{"formula": "Ti3AlN4", "sg": "Pm-3m", "xc": "PET-OMat-S (machine-learned potential)", "heat of formation [eV atom⁻¹]": -1.56}
{"formula": "PbZn2SeTe2", "sg": "Cm", "xc": "SevenNet-0 (machine-learned potential)", "heat of formation [eV atom⁻¹]": -0.45}
{"formula": "AlIn3P3Sb", "sg": "R3m", "xc": "MACE-MPA-0 (machine-learned potential)", "heat of formation [eV atom⁻¹]": -0.24}
{"formula": "B6N5P", "sg": "Cm", "xc": "LDA", "heat of formation [eV atom⁻¹]": -1.08}
{"formula": "Nb3S8Ta", "sg": "P-6m2", "xc": "PBE+D3(BJ)", "heat of formation [eV atom⁻¹]": -1.18}
{"formula": "gamma-Si3N4", "sg": "Fd-3m", "xc": "PBE+D3(BJ)", "remark": "doubtful: it includes the strain energy of another functional's geometry", "heat of formation [eV atom⁻¹]": -1.14, "experiment": "formation enthalpy -776 kJ/mol, or -1.149 eV/atom (powder, oxide melt drop solution calorimetry)"}
{"formula": "YSc2InN4", "sg": "I-4m2", "xc": "vdW-DF", "remark": "doubtful: it includes the strain energy of another functional's geometry", "heat of formation [eV atom⁻¹]": -1.54}
{"formula": "SnTe8Ti2Zr", "sg": "C2/m", "xc": "PBE+D3(BJ)", "heat of formation [eV atom⁻¹]": -0.54}
{"formula": "Ge2LaNaO6", "sg": "I-42m", "xc": "PBEsol", "heat of formation [eV atom⁻¹]": -2.24}
{"formula": "HfTi2SiO8", "sg": "Pmmm", "xc": "r2SCAN", "heat of formation [eV atom⁻¹]": -3.23}
{"formula": "NiSiV6", "sg": "Pm-3", "xc": "PBE", "heat of formation [eV atom⁻¹]": -0.28}
{"formula": "CuPb2Zr", "sg": "P4/nmm", "xc": "PET-OMat-S (machine-learned potential)", "heat of formation [eV atom⁻¹]": -0.03}
{"formula": "N4O8Zr7", "sg": "P-1", "xc": "r2SCAN", "heat of formation [eV atom⁻¹]": -3.08}
{"formula": "GaInSSe", "sg": "P-3m1", "xc": "PET-MAD-S 1.6 (machine-learned potential)", "remark": "doubtful: it includes the strain energy of another functional's geometry", "heat of formation [eV atom⁻¹]": -0.67}
{"formula": "Mg2SSe", "sg": "R3m", "xc": "PET-OMAD-S (machine-learned potential)", "heat of formation [eV atom⁻¹]": -1.31}
{"formula": "B3N4Sc", "sg": "P-6m2", "xc": "MACE-MPA-0 (machine-learned potential)", "remark": "doubtful: it includes the strain energy of another functional's geometry", "heat of formation [eV atom⁻¹]": 0.10}
{"formula": "Sc2InN3", "sg": "C2/m", "case": "C2/m order with 50% unlike pairs", "xc": "PBE", "heat of formation [eV atom⁻¹]": -1.13}
{"formula": "Na4PtO4", "sg": "I4/m", "xc": "PBE", "heat of formation [eV atom⁻¹]": -1.18}
{"formula": "AsB2N", "sg": "P-6m2", "xc": "rev-vdW-DF2", "heat of formation [eV atom⁻¹]": 0.68}
{"formula": "MgO2Zn", "sg": "C2/m", "xc": "PBEsol", "heat of formation [eV atom⁻¹]": -2.11}
{"formula": "CaMg4Sc", "sg": "R3m", "xc": "PBEsol", "heat of formation [eV atom⁻¹]": -0.01}
{"formula": "Al3AsB3N5", "sg": "P3m1", "xc": "SCAN", "remark": "doubtful: it includes the strain energy of another functional's geometry", "heat of formation [eV atom⁻¹]": -0.61}
{"formula": "Al3B2GaN6", "sg": "P3m1", "xc": "PET-MAD-S 1.6 (machine-learned potential)", "heat of formation [eV atom⁻¹]": -1.07}
{"formula": "C2CrMoTe2", "sg": "P2/m", "xc": "r2SCAN", "remark": "doubtful: it includes the strain energy of another functional's geometry", "heat of formation [eV atom⁻¹]": 0.78}